Calculated properties

With EAM (force field), we obtain for the Pt-Au-Cu-Al compound PtAu3Cu2Al10 (Amm2) (remark: doubtful: it relaxed to a cell whose proportions differ from the given one's by over 8%) a frequency of the lowest Γ-point optical mode (negative values denote imaginary frequencies) of 46.85 cm^-1. Calculations on the Ta-V-Cr-Rh compound Ta2V2CrRh (Cm) with PET-OMat-S (machine-learned potential) yield a ΔE_f of -0.15 eV atom⁻¹. With r2SCAN meta-GGA, we obtain for the Zr-Ti-Pd compound ZrTiPd2 (P4/mmm) (under biaxial strain of -1.5% in the (001) plane) a theoretical band gap of 0.00 eV. With GGA-PBEsol, we obtain for the barium copper cadmium telluride Ba2Cu2Cd2Te5 (P1) a m_h* (harmonic average over directions) of 0.343 m0. With MS2, we obtain for HfZrNb2Ga2 (P4/mmm) an electronic density of states near the Fermi level (within about 0.4 eV) of 0.762 states/eV per atom. Calculations on Nb3Ru4Sn (R-3m) with PET-MAD-S 1.6 (machine-learned potential) yield a ΔE_f of -0.28 eV atom⁻¹. With PET-OMat-S (machine-learned potential), we obtain for Hf2B3C (Imm2) ([010] axis strained uniaxially by -1%) an average volume per atom of 9.6 Å3/atom. Calculations on Zn2Cd2SSe3 (P-421m) (with the lattice vectors of Mg2Zn2SSe3) with B3PW91 yield a theoretical smallest direct gap of 2.422 eV and a median photon energy of the optical transitions of 6.927 eV. Calculations on C17H15NO4 (P1) with r2SCAN+D3(BJ) yield an average volume per atom of 9.3 Å3/atom. When it is measured, the volume is 10.02 Å³/atom (293 K, diffraction). Calculations on the Pd-Co-Al compound Pd6CoAl2 (Fmmm) (under biaxial strain of +1% in the (001) plane) with r2SCAN meta-GGA (remark: doubtful: the cells may be in different spin or electronic states, so their differences needn't come from the stated change) yield a magnetic moment per atom of 0.27 μ_B/atom. With PET-OMat-S (machine-learned potential), we obtain for the Sc-Zr-Co compound Sc2Zr3Co2 (C2/m) (at a pressure of 3 GPa) an average volume per atom of 19.0 Å3/atom. Calculations on Rb2AsGeH (P21/m) (with the lattice vectors of Rb2AsSnH) with r2SCAN meta-GGA (remark: doubtful: the gap is so narrow that the bands may be crossed or inverted) yield a theoretical band gap of 0.12 eV.